{"compound": "silver(II) fluoride (AgF₂)", "space_group": "#71", "system": "+3% (010) biaxial strain", "method": "rev-vdW-DF2", "calculated energy gap [eV]": 0.00, "observed": "unstrained AgF2 (alpha-AgF2, Pbca): band gap 2.2 eV (ceramic, spectroscopic ellipsometry)"}
{"compound": "Cu₃In₂Sn₃", "space_group": "#166", "method": "DFT (LDA)", "remark": "without LO-TO splitting", "ω_max(Γ) [cm-1]": 244}
{"compound": "AlMo₅W₃", "space_group": "#44", "method": "PET-OMat-S (machine-learned potential)", "compression modulus [GPa]": 242}
{"compound": "Bi3As5Te6", "space_group": "Pm", "method": "HSE12", "calculated energy gap [eV]": 0.00}
{"compound": "CaCoAgSi₂", "space_group": "#119", "system": "lattice parameters set to CaCoCuSi₂ values", "method": "DFT-PBEsol", "aggregate shear-wave velocity VS [km/s]": 3.227, "elastic Debye temperature θD [K]": 435.4}
{"compound": "NiGe", "space_group": "I4/mmm", "method": "BEEF-vdW", "calculated energy gap [eV]": 0.00}
{"compound": "GaB₅P₆", "space_group": "#156", "method": "DFT (r2SCAN)", "calculated energy gap [eV]": 0.00}
{"compound": "CoCuAl2", "space_group": "I4/mmm", "system": "-2% uniaxial strain along [110]", "method": "TM", "V/N [Å³ per atom]": 11.9}
{"compound": "Fe₂Ni₉Si", "space_group": "#123", "method": "DFT (r2SCAN)", "V/N [Å³ per atom]": 10.7}
{"compound": "Co5Ni3Pt2", "space_group": "Amm2", "method": "r²SCAN+rVV10", "density of states N(E) averaged over approximately EF ± 0.2 eV [states/eV per atom]": 0.878, "spin polarization around the Fermi energy [%]": -68.03, "maximum atom-resolved spin moment [μB]": 2.094}
{"compound": "Ge4SiC5", "space_group": "R3m", "method": "TPSS", "density of states N(E) averaged over approximately EF ± 0.2 eV [states/eV per atom]": 0.156}
{"compound": "Ta₂MoCo₆Al₃", "space_group": "#123", "method": "EAM (force field)", "remark": "doubtful: it relaxed to a cell whose proportions differ from the given one's by over 8%", "compression modulus [GPa]": 131}
{"compound": "Sr2InAg4Ga3", "space_group": "P-4m2", "method": "DFT (r2SCAN)", "density of states N(E) averaged over approximately EF ± 0.2 eV [states/eV per atom]": 0.439}
{"compound": "VWZr2C4", "space_group": "R-3m", "method": "DFT-PBEsol", "V/N [Å³ per atom]": 11.0}
{"compound": "NbCo₂Al₆", "space_group": "#69", "method": "MACE-MPA-0 (machine-learned potential)", "Voigt–Reuss–Hill shear modulus [GPa]": 44.06, "E_VRH [GPa]": 119.4, "Poisson's ratio (Voigt–Reuss–Hill average)": 0.355, "polycrystalline longitudinal sound velocity [km/s]": 6.339, "aggregate shear-wave velocity VS [km/s]": 3.005, "elastic Debye temperature θD [K]": 416.7}
{"compound": "Nb₈Re", "space_group": "#139", "method": "r²SCAN+rVV10", "V/N [Å³ per atom]": 17.4}
{"compound": "HfSn₃O₈", "space_group": "#3", "system": "pressure: 3 GPa", "method": "HSE06@PBE", "calculated energy gap [eV]": 4.23}
{"compound": "La2Ir4GaSi3", "space_group": "P-4m2", "method": "DFT-PBEsol", "V/N [Å³ per atom]": 17.5}
{"compound": "HfZrSe₃Te", "space_group": "#6", "method": "DFT (LDA)", "density of states N(E) averaged over approximately EF ± 0.2 eV [states/eV per atom]": 0.125}
{"compound": "MnAu₁₄Sn", "space_group": "#123", "method": "MACE-MPA-0 (machine-learned potential)", "remark": "without LO-TO splitting", "ω_max(Γ) [cm-1]": 140}
{"compound": "cubic lanthanum titanium trioxide", "space_group": "#221", "system": "pressure: 16 GPa", "method": "DFT (LDA)", "density of states N(E) averaged over approximately EF ± 0.2 eV [states/eV per atom]": 0.342}
{"compound": "Na2MnSnSe4", "space_group": "I-4", "method": "vdW-DF-cx", "remark": "doubtful: it includes the strain energy of another functional's geometry", "enthalpy of formation [eV per atom]": -0.66}
{"compound": "EuCrSb3", "space_group": "Pbcm", "method": "PBE+U", "unit-cell edge length a [Å]": 13.79, "b lattice parameter [Å]": 6.257, "lattice parameter c [Å]": 6.055}
{"compound": "Ag₂VPO₆", "space_group": "#12", "system": "+2% (100) biaxial strain, out-of-plane dimension fixed", "method": "DFT (r2SCAN)", "remark": "doubtful", "hole effective mass mh* harmonically averaged over directions [mₑ]": 4.240}
{"compound": "Nb2MoGa2", "space_group": "P4/mbm", "method": "DFT (r2SCAN)", "mass per unit volume [g/cm3]": 8.669, "average nearest-neighbor distance [Å]": 2.544, "unit-cell edge length a [Å]": 6.761, "lattice parameter c [Å]": 3.530, "Nb-site bond length averaged over the 6 nearest neighbours [Å]": 2.675}
{"compound": "BaSr2Ti3O9", "space_group": "P-3m1", "system": "+2.4% biaxial strain in the (0001) plane, other dimensions held", "method": "DFT-PBEsol", "calculated energy gap [eV]": 1.63}
{"compound": "LaY₂Co₄Pb₂", "space_group": "#12", "system": "lattice parameters set to LaY₂Co₄Ga₂ values", "method": "DFT-PBEsol", "density of states N(E) averaged over approximately EF ± 0.2 eV [states/eV per atom]": 0.746, "spin polarization around the Fermi energy [%]": -5.38, "maximum atom-resolved spin moment [μB]": 0.412}
{"compound": "cadmium aluminate (CdAl₂O₄)", "space_group": "#74", "system": "+4.5% (001) biaxial strain", "method": "DSH", "calculated Eg^dir [eV]": 4.855}
{"compound": "iron monoboride (FeB)", "space_group": "#62", "system": "FM configuration", "method": "DFT-PBEsol", "magnetic moment [Bohr magnetons per atom]": 0.55, "observed": "FeB (Pnma): saturation moment per atom 0.56 μB (extrapolated to 0 K)"}
{"compound": "VPt2Al4", "space_group": "R-3m", "system": "+3% uniaxial strain along [1-100]", "method": "HISS", "remark": "not the ground state; doubtful: the result may have an error that comes from the set-up or the analysis", "maximum atom-resolved spin moment [μB]": 2.548}
{"compound": "Y2ScGaN4", "space_group": "C2/m", "method": "PET-OMat-S+D3(BJ) (machine-learned potential)", "enthalpy of formation [eV per atom]": -1.45}
{"compound": "Sn₄S₃Te", "space_group": "#65", "method": "SCAN", "remark": "doubtful: it includes the strain energy of another functional's geometry", "enthalpy of formation [eV per atom]": -0.31}